Computed values

PdTiF8 [Imm2] was studied in r²SCAN, where its volume equals 12.6 Å³ per atom.
La2Ni3Rh [R-3m] was studied in GGA-PBE, where its volume equals 17.2 Å³ per atom.
Within HSE, CsMgP [P4/nmm] is found to have a volume of 29.3 Å³ per atom.
Na3Ni3PtO8 [C2/m] was studied in r²SCAN+U, where its volume equals 10.8 Å³ per atom.
Experiment gives K3VO4 (I-42m) a volume of 17.82 Å³/atom (diffraction). Within r²SCAN, tripotassium orthovanadate [I-42m] is found to have a volume of 18.5 Å³ per atom.
Within HSE, Ca2CoFeO6 [P-1] is found to have a volume of 10.5 Å³ per atom.
Within GGA-PBE, ordered CsKTe0.4Se0.6 [R3m] is found to have a volume of 48.8 Å³ per atom.
Within r²SCAN+D4, thionyl difluoride [P2_1] is found to have a volume of 15.6 Å³ per atom.
Within r²SCAN+rVV10, AgAl2Cl7 [Cc] is found to have a volume of 26.2 Å³ per atom.
Within r²SCAN+U, Mg7Fe3O10 [P4/mmm] is found to have a volume of 9.6 Å³ per atom.
Within r²SCAN, KLaPtO3 [Pmmn] is found to have a volume of 16.3 Å³ per atom.
Within r²SCAN, NbW5B4 [Pmm2] (no spin) is found to have a volume of 11.7 Å³ per atom.
Within r²SCAN, Sc4Ru7SiAs5 [P4/nmm] is found to have a volume of 15.5 Å³ per atom.
Li3ScIr2Sb2 [I-42d] was studied in r²SCAN, where its volume equals 16.0 Å³ per atom.
LaAuCd2 [Cmcm] was studied in r²SCAN, where its volume equals 24.2 Å³ per atom.
In experiments on Ba3Mn2O8 (R-3m), the volume is 15.53 Å³/atom (295 K, diffraction). Within GGA-PBE, barium hypomanganate [R-3m] is found to have a volume of 16.0 Å³ per atom.
Within r²SCAN, ThPSe [P4/nmm] is found to have a volume of 23.5 Å³ per atom.
Within r²SCAN, Li5Ga2 [C2/m] is found to have a volume of 15.6 Å³ per atom.
Within r²SCAN, LuMnGe [P4/nmm] is found to have a volume of 18.8 Å³ per atom.
Within r²SCAN+rVV10, Cs2H2S3O11 [C2] is found to have a volume of 16.4 Å³ per atom.
Within GGA-PBE, CaRu2Ge2 [Fddd] is found to have a volume of 19.8 Å³ per atom.
KPdCrF6 [R3] was studied in r²SCAN+U, where its volume equals 14.9 Å³ per atom.
Experiment gives K3AgO2 (P212121) a volume of 21.24 Å³/atom (diffraction). K3AgO2 [P4_2/mcm] was studied in HSE, where its volume equals 20.5 Å³ per atom.
Tl2AgCuTe2 [P4/nmm] was studied in r²SCAN, where its volume equals 28.2 Å³ per atom.